{"formula": "Ni5SnS", "sg": "P4/mmm", "xc": "hybrid DFT (HSE06)", "maximum magnitude of the atomic-sphere moment μ(Ni) [μB]": 0.33}
{"formula": "triclinic AgSnH2F8", "sg": "P-1, No. 2", "xc": "hybrid DFT (HSE06)", "maximum magnitude of the atomic-sphere moment μ(Ag) [μB]": 0.64}
{"formula": "CaLaFeVO6", "sg": "P1", "xc": "hybrid DFT (HSE06)", "maximum magnitude of the atomic-sphere moment μ(Fe) [μB]": 3.98, "maximum magnitude of the atomic-sphere moment μ(V) [μB]": 0.77, "maximum magnitude of the atomic-sphere moment μ(O) [μB]": 0.10}
{"formula": "Sr2CrSbO6", "sg": "P21/c", "xc": "hybrid DFT (HSE06)", "maximum magnitude of the atomic-sphere moment μ(Cr) [μB]": 2.46, "observed": "Sr2CrSbO6 (P-1): ordered moment = 2.368 μB (for Cr, 2 K, neutron powder diffraction)"}
{"formula": "monoclinic thallium copper ruthenium chloride (TlCuRuCl6)", "sg": "P21, No. 4", "xc": "hybrid DFT (HSE06)", "maximum magnitude of the atomic-sphere moment μ(Ru) [μB]": 0.73, "maximum magnitude of the atomic-sphere moment μ(Cu) [μB]": 0.65}
{"formula": "Cs2Fe(CO3)2", "sg": "C2/m", "xc": "hybrid DFT (HSE06)", "maximum magnitude of the atomic-sphere moment μ(Fe) [μB]": 3.50}
{"formula": "tetragonal Ba2FeO3Br", "sg": "P4/nmm, No. 129", "xc": "hybrid DFT (HSE06)", "maximum magnitude of the atomic-sphere moment μ(Fe) [μB]": 3.80, "maximum magnitude of the atomic-sphere moment μ(O) [μB]": 0.22}
{"formula": "tetragonal nickel rhodium tantalum oxide (NiRhTaO6)", "sg": "P42nm, No. 102", "xc": "hybrid DFT (HSE06)", "maximum magnitude of the atomic-sphere moment μ(Ni) [μB]": 1.66, "maximum magnitude of the atomic-sphere moment μ(Rh) [μB]": 0.90, "maximum magnitude of the atomic-sphere moment μ(O) [μB]": 0.13}
{"formula": "monoclinic iron vanadium bromide (Fe2VBr8)", "sg": "C2/m, No. 12", "xc": "hybrid DFT (HSE06)", "maximum magnitude of the atomic-sphere moment μ(Fe) [μB]": 3.86, "maximum magnitude of the atomic-sphere moment μ(V) [μB]": 2.43, "maximum magnitude of the atomic-sphere moment μ(Br) [μB]": 0.17}
{"formula": "triclinic lutetium magnesium chromium oxide (Lu2MgCrO6)", "sg": "P-1, No. 2", "xc": "hybrid DFT (HSE06)", "maximum magnitude of the atomic-sphere moment μ(Cr) [μB]": 1.68}
{"formula": "Fr4KP4", "sg": "Cm", "xc": "hybrid DFT (HSE06)", "maximum magnitude of the atomic-sphere moment μ(P) [μB]": 0.11}
{"formula": "triclinic C28H40Cl4N2Nb", "sg": "P1, No. 1", "xc": "hybrid DFT (HSE06)", "maximum magnitude of the atomic-sphere moment μ(Nb) [μB]": 0.31}
{"formula": "Rb2WClF6", "sg": "P1", "xc": "hybrid DFT (HSE06)", "maximum magnitude of the atomic-sphere moment μ(W) [μB]": 0.44}
{"formula": "Rb2AgCu2Cl6", "sg": "C2/m", "xc": "hybrid DFT (HSE06)", "maximum magnitude of the atomic-sphere moment μ(Cu) [μB]": 0.28}
{"formula": "triclinic Mn2(CO3)3 (manganese(III) carbonate)", "sg": "P1, No. 1", "xc": "hybrid DFT (HSE06)", "maximum magnitude of the atomic-sphere moment μ(Mn) [μB]": 3.39}
{"formula": "tetragonal nickel rhodium niobium oxide (NiRhNbO6)", "sg": "P42nm, No. 102", "xc": "hybrid DFT (HSE06)", "maximum magnitude of the atomic-sphere moment μ(Ni) [μB]": 1.65, "maximum magnitude of the atomic-sphere moment μ(Rh) [μB]": 0.89, "maximum magnitude of the atomic-sphere moment μ(O) [μB]": 0.15}